DFT results

crystal	symmetry	system	theory	remark	result	measured
Cu	Fm-3m	-	PBE	-	electronic DOS in a window of about ±0.2 eV centered on the Fermi energy 0.306 states/eV per atom; mean carrier speed at the Fermi energy 10.79 10⁵ m/s	-
cubic Ti (titanium)	Fm-3m	-	revTPSS	-	electronic DOS in a window of about ±0.4 eV centered on the Fermi energy 1.663 states/eV per atom; direction-averaged ω$_{p}$ 5.725 eV; (ρλ)_avg over directions 5.618 10⁻¹⁶ Ω m²	Ti (P63/mmc): plasma energy 2.52 eV (Drude fit by eye to infrared optical constants)
TaWMo	Amm2	(010) surface, 9.0 Å film	r²SCAN	doubtful: the k-mesh, or the interpolation on it, may be too coarse	electronic DOS in a window of about ±0.2 eV centered on the Fermi energy 0.657 states/eV per atom	-
Te	P3121	As substituting for Te, 1 in 27	PBE	doubtful: the k-mesh, or the interpolation on it, may be too coarse	substitution energy E$_{sub}$ 0.4 eV	-
Cd4SeS2Te	Pm	-	PET-OMat-S (machine-learned potential)	-	VRH shear modulus G 13.80 GPa; Hill Young's modulus E$_{H}$ 37.48 GPa; ω$_{max}$(Γ) of the simulation cell 244.5 cm^-1; formation energy referenced to the Amm2 phases of Cd$_{4}$S$_{3}$Te and Cd$_{4}$Se$_{3}$Te 4.472 meV per atom; Poisson's ratio (Voigt–Reuss–Hill average) 0.358; isotropic aggregate V$_{P}$ 3.508 km s⁻¹	-
3R-gallium selenide	-	neutral point defect $\mathrm{Se_{i}}$, Se-rich limit, 28-atom supercell	PBE+D3	doubtful: it includes the strain energy of another functional's geometry	defect formation enthalpy ΔH$_{f}$ 1.1 eV	-
SnSiO4	C2221	-	PBE	without LO-TO splitting	highest optical phonon frequency at Γ 1027 cm^-1	-
monoclinic ordered Al$_{0.8}$Ga$_{0.2}$As	Cm	-	r²SCAN	doubtful: the result may have an error that comes from the set-up or the analysis	electron band mass 0.18 m_e	-
SnSi4Ge5	Cm	Al substituting for Si (site 1 of 4), 1 in 12	GFN1-xTB (tight binding)	-	calculated width of the largest electronic gap close to E$_{F}$ 0.286 eV; calculated energy of the lowest unoccupied state relative to the highest occupied state 0.000 eV	-
triclinic Fe$_{2}$SbAsS$_{2}$	P-1	-	PBEsol	-	calculated smallest valence-to-conduction band gap at the same k-point 0.685 eV	-
cubic scandium nitride	-	(110) slab, 15.8 Å thick film	LDA	doubtful	electronic DOS in a window of about ±0.2 eV centered on the Fermi energy 0.040 states/eV per atom	-
tetragonal ordered Zn$_{0.5}$Cd$_{0.5}$Ni$_{2}$O$_{4}$	I-4m2	-	MS2	-	magnetic moment 0.3 μB per atom	-
monoclinic cobalt monogermanide	C2/m	(110) slab, 3.6 Å thick film	RPBE	-	electronic DOS in a window of about ±0.2 eV centered on the Fermi energy 0.934 states/eV per atom	-
rhombohedral GeSb$_{2}$Se$_{2}$Te$_{2}$	R3m	2D sheet, 1-layer	rev-vdW-DF2	-	formation energy -0.1 eV/atom	-
PdAu2	-	(001) film, about 12 Å thick	PBE	-	electronic DOS in a window of about ±0.2 eV centered on the Fermi energy 0.432 states/eV per atom	-
Nb6C5N	P-31m	-	PBEsol	-	electronic DOS in a window of about ±0.4 eV centered on the Fermi energy 0.422 states/eV per atom; formation energy referenced to the P63/mmc phases of NbN and NbC -10.33 meV per atom	-
hcp Ir	P63/mmc	(10-10) surface, 11.8 Å film	WC	doubtful: it includes the strain energy of another functional's geometry	surface energy 2.6 J/m^2	-
trigonal ordered CuIn$_{0.5}$Al$_{0.5}$O$_{2}$	P-3m1	point defect $\mathrm{Pb_{Al}}$, 1/4 substitution	PBE	-	substitution energy E$_{sub}$ 5.2 eV	-
orthorhombic HfSiO$_{4}$ (hafnium silicate)	Cmmm	(010) slab, 13.0 Å thick film	HSE06@PBE	-	calculated band gap E$_{g}$ 3.5 eV	bulk HfSiO4 (amorphous): band gap 6.0 eV
rhombohedral Li$_{2}$Si	R-3m	neutral point defect $\mathrm{V_{Si}}$, Si-rich limit, 24-atom supercell	SevenNet-l3i5 (machine-learned potential)	-	defect formation enthalpy ΔH$_{f}$ 0.8 eV	-
monoclinic ordered InTe$_{0.25}$Se$_{0.25}$S$_{0.5}$	Pm	2D sheet, 2L	r2SCAN+D4	doubtful	conduction band minimum below the vacuum level 4.1 eV	-
rhombohedral BiSbSe$_{3}$	R3m	2D sheet, 1-layer	LDA	-	ionization energy 5.8 eV	-
monoclinic ordered Hf$_{0.5}$Zr$_{0.5}$S$_{2}$	P2/m	-	PET-MAD-S 1.6+D3(BJ) (machine-learned potential)	-	cell volume per atom 23 A^3/atom	-
hexagonal ordered MoS$_{0.5}$Se$_{1.5}$	P-6m2	point defect $\mathrm{I_{Se}}$ (site 1 of 3), with 16.7% iodine	PBE+D3(BJ)	doubtful	net spin magnetisation per cell 0.122 Bohr magnetons; highest spin moment of any atom 0.088 Bohr magnetons	-
L12 MnNi$_{3}$	-	neutral point defect $\mathrm{N_{i}}$, 32 atoms per supercell	PBE	-	highest spin moment of any atom 3.345 Bohr magnetons	-
rhombohedral PdAu	R-3m	neutral point defect $\mathrm{V_{Pd}}$, Au-rich limit, 32-atom supercell under +1% (0001) biaxial strain ({111} of the parent cubic lattice)	PBEsol	doubtful	defect formation enthalpy ΔH$_{f}$ 1.3 eV	-
tetragonal Ba$_{2}$TiNbO$_{6}$	P4/mmm	-	BLYP	-	electronic DOS in a window of about ±0.4 eV centered on the Fermi energy 0.228 states/eV per atom	-
monoclinic ordered WSe$_{1.5}$S$_{0.5}$	Cm	2D sheet, 2L	HSE06@PBE	doubtful	ionization energy 5.2 eV	-
hexagonal KMgAs	P6$_{3}$mc	(11-20) slab, 6.7 Å thick film	revTPSS	-	calculated band gap E$_{g}$ 1.0 eV	-
baddeleyite-type hafnium oxide	-	(010) slab, 7.7 Å thick film	PBEsol	-	ionization energy 3.7 eV	-
hexagonal Sc$_{3}$Al	P6$_{3}$/mmc	(0001) slab, 5.0 Å thick film	SevenNet-0 (machine-learned potential)	-	surface energy 1.3 J/m^2	-
BiSbTe$_{3}$	-	neutral point defect $\mathrm{Bi_{Sb}}$ in a sheet, 20 atoms per supercell	HSE06@PBE	-	conduction band minimum below the vacuum level 4.0 eV	-